We ran rVV10 on hexagonal TiPBr (P-6m2) (biaxial ε_∥ = +0.75%, (0001) plane) and found that its perpendicular strain ε_⊥ along the (0001) normal is -0.353 %.

We ran DFT-LDA on rock salt BaSe (Fm-3m) and found that its V/N is 34 Å^3/atom. When it is measured, the volume is 35.94 Å³/atom (diffraction).

When cubic InAs (F-43m) ([111] axis strained uniaxially by +0.75%) is calculated with DFT-LDA, the V/N is 27 Å^3/atom. Measurements on unstrained InAs (F-43m) find a volume of 27.79 Å³/atom (diffraction).

We ran GGA-PBEsol on macedonite (TiPbO3) and found that its elastic Debye temperature θ_D is 343.7 K. As measured, it has a Debye temperature of 337 K (polycrystal, calorimetric, specific heat).

When tetragonal HgCuPb2O4 (P4/mmm) is calculated with GGA-PBE, the formation energy is -0.7 eV/atom.

We ran GGA-PBE on YSi2 (P6/mmm) (+3% biaxial strain in the (0001) plane) and found that its calculated band gap is 0.0 eV. Experimentally, unstrained YSi2 (phase not stated) has a band gap of 0 eV (metallic, no gap).

We ran GGA-PBE on orthorhombic TaPb2TiO6 (Pmm2) (at the lattice parameters of AlPb2TaO6) and found that its average nearest-neighbor distance ⟨d_NN⟩ is 2.124 Å and its average of the 6 shortest interatomic distances from the Ti site is 1.985 Å.

When rhombohedral AlGa2In2As5 (R3m) (ordered R3m structure with 21% unlike-atom pairs) is calculated with r²SCAN, the V/N is 25 Å^3/atom.

We ran r²SCAN on rhombohedral Hg2SeTe (R-3m) (at the lattice parameters of Cd2SeTe) and found that its average DOS within approximately ±0.2 eV of the Fermi level is 0.526 states/eV per atom and its average Fermi velocity is 6.466 10⁵ m/s.

When orthorhombic NbMg2O4 (Imma) is calculated with GGA-PBE, the formation energy is -2.7 eV/atom.

When WMo3Se8 (P-6m2) (+1% uniaxial strain along [1-100], other dimensions held) is calculated with PBE+D3(BJ), the average nearest-neighbor distance ⟨d_NN⟩ is 2.530 Å, the smallest first-neighbour distance of tungsten is 2.535 Å and the longest W–neighbour distance in the first coordination sphere is 2.541 Å.

We ran GGA-PBEsol on tetragonal B2PN (P-4m2) (biaxial ε_∥ = -0.8%, (001) plane) and found that its a-axis lattice constant is 2.863 Å, its c is 4.150 Å, its crystal density is 3.252 g/cc, its average nearest-neighbor distance ⟨d_NN⟩ is 1.720 Å, its smallest first-neighbour distance of nitrogen is 1.665 Å and its longest N–neighbour distance in the first coordination sphere is 1.665 Å.